compound & space group & case & lab value & functional & remark & ΔH$_f$ [eV per atom] \\
\hline
ordered Sn$_{0.5}$Si$_{0.5}$C$_6$ & R3m & - & - & r2SCAN meta-GGA & - & 0.70 \\
Zn3NbAu4 & P4/mmm & - & - & r2SCAN meta-GGA & - & -0.21 \\
FeNbF$_6$ (iron niobium fluoride) & Fm$\bar{3}$m & ferromagnetic configuration & - & DFT (PBEsol) & - & -2.58 \\
CaTiH$_6$ (calcium titanium hydride) & R$\bar{3}$ & - & - & RPA@r²SCAN & doubtful: it includes the strain energy of another functional's geometry & 0.07 \\
NbWS2Se2 & Pm & - & - & DFT-LDA & doubtful: it includes the strain energy of another functional's geometry & -0.99 \\
CuIn$_3$Sb$_2$S$_2$ & P$\bar{4}$m2 & - & - & r2SCAN meta-GGA & - & -0.35 \\
Zr$_3$Ru$_3$GeSi$_2$ & P$\bar{6}$2m & - & - & r²SCAN+SOC & doubtful: it includes the strain energy of another functional's geometry & -0.91 \\
SnPt$_2$SSe$_5$ & P3m1 & - & - & DFT-LDA & doubtful: it includes the strain energy of another functional's geometry & -0.39 \\
HfV$_3$S$_5$Te$_3$ & P3m1 & - & - & DFT-LDA & doubtful: it includes the strain energy of another functional's geometry & -0.92 \\
Sc4Ir2Tl & R-3m & - & - & N12 & - & -0.54 \\
Al$_2$Hf$_2$O$_7$ (aluminum hafnium oxide) & C2/m & - & - & DFT (PBEsol) & - & -3.08 \\
Pd$_5$S$_5$O$_3$ & Cm & - & - & r2SCAN meta-GGA & - & -0.25 \\
ZrS$_5$ (zirconium sulfide) & Cmcm & - & - & MS2 & doubtful: it includes the strain energy of another functional's geometry & -0.72 \\
Nb$_2$SbO$_7$F & Cmmm & - & - & HSE06 hybrid DFT & - & -2.43 \\
intermetallic HfPdCu & I4mm & - & - & PET-OMat-S (machine-learned potential) & - & -0.55 \\
CGe$_2$Si$_5$ & Pmm2 & - & - & DFT (PBEsol) & - & 0.22 \\
SrAgCl$_6$ (strontium silver chloride) & R$\bar{3}$m & - & - & r2SCAN meta-GGA & - & -1.14 \\
intermetallic Mg$_4$HfAg$_5$ & P4/mmm & - & - & DFT (PBEsol) & - & -0.19 \\
Fe$_2$Rh$_5$Si (iron rhodium silicide) & Pbam & - & - & r2SCAN meta-GGA & - & -0.41 \\
intermetallic MnFe$_5$CoNi & Immm & - & - & r2SCAN meta-GGA & doubtful: it includes the strain energy of another functional's geometry & 0.01 \\
intermetallic LaPd$_4$Al$_3$ & R$\bar{3}$m & - & - & OFR2 & doubtful: it includes the strain energy of another functional's geometry & -0.86 \\
TiZrSnSe$_6$ (titanium zirconium tin selenide) & P312 & - & - & r²SCAN+rVV10 & - & -1.04 \\
SnSeS & P3m1 & - & - & r²SCAN+rVV10 & doubtful: it includes the strain energy of another functional's geometry & -0.51 \\
Hg4SnS3Te2 & R3m & - & - & rev-vdW-DF2 & - & -0.13 \\
Sc$_2$TiP$_3$ (scandium titanium phosphide) & P$\bar{3}$m1 & - & - & TM & doubtful: it includes the strain energy of another functional's geometry & -1.41 \\
intermetallic Ti$_4$Mn$_3$Fe & I4/mmm & I4/mmm-ordered, unlike-pair fraction 42% & - & r2SCAN meta-GGA & - & -0.10 \\
WC (tungsten carbide) & P4/nmm & - & WC (hexagonal, P-6m2): formation enthalpy = -38.1 kJ/mol (298 K, error above 10%) & HSE06 hybrid DFT & doubtful: it includes the strain energy of another functional's geometry & 0.31 \\
intermetallic Zr$_5$MnRh$_4$ & P4/mmm & - & - & r2SCAN meta-GGA & - & -0.66 \\
intermetallic Fe$_3$Al & I4/mmm & ferromagnetic configuration & Fe3Al (Fm-3m): formation enthalpy = -78 kJ/mol, or -0.202 eV/atom (assessed experimental data) & RPA@PBEsol & doubtful: it includes the strain energy of another functional's geometry & -0.13 \\
wurtzite HgSe & - & - & HgSe (cubic, F-43m): formation enthalpy = -59 kJ/mol & vdW-DF3-opt1 & - & -0.13 \\
intermetallic Fe$_4$PtPd$_2$Ni$_3$ & P4mm & - & - & HSE06 hybrid DFT & - & -0.24 \\
intermetallic Hf$_2$Zr$_4$RuSn$_2$ & Amm2 & - & - & HSE06 hybrid DFT & - & -0.50 \\